When Ta3Nb3Sb2 in Pmm2, orthorhombic is calculated with PET-OMat-S (machine-learned potential), the lowest zone-centre optic mode frequency (negative when imaginary) is 85.00 1/cm.
When TaWC in P3m1 is calculated with DFT (r2SCAN), the calculated E_gap is 0.00 eV.
We ran PBE+D3(BJ) on Sn2S3Se in P21/m (-2.25% biaxial strain in the (001) plane, other dimensions held) and found that its E(ε) − E(0) is 11.96 meV atom⁻¹ and its average of the two in-plane principal stresses (tension taken as positive) is -3.772 GPa.
We ran DFT-PBE on Co3Al2GeO8 in Imm2, orthorhombic (remark: doubtful) and found that its density of states within about 0.4 eV of the Fermi energy is 0.394 states/eV per atom and its near-EF spin polarization is -1.70 %.
We ran optB86b-vdW on Ti4GaAl3 in Pmmm, orthorhombic (under biaxial strain of +1.5% in the (010) plane) (remark: doubtful: it includes the strain energy of another functional's geometry) and found that its E(ε) − E(0) is 8.563 meV atom⁻¹.
When Zn3As2 in Pn-3m, cubic is calculated with DFT-PBE, the cell volume per atom is 20.7 A^3/atom. When it is measured, the volume is 19.61 Å³/atom (diffraction).
When Cs2O in Pnnm, orthorhombic is calculated with DFT (r2SCAN), the calculated Eg (direct) is 1.573 eV. Measurements on Cs2O (R-3m) find a smallest direct gap of 2.2 eV (powder, 4.2 K, optical absorption).
We ran rev-vdW-DF2 on cristobalite-like GeSe2 in I-42d, tetragonal and found that its formation enthalpy is -0.22 eV/atom. As measured, GeSe2 (phase not stated) has a formation enthalpy of -93.2 kJ/mol (single crystal, 298.15 K, mean of two discrepant calorimetric methods, uncertainty 12 kJ/mol, fluorine combustion).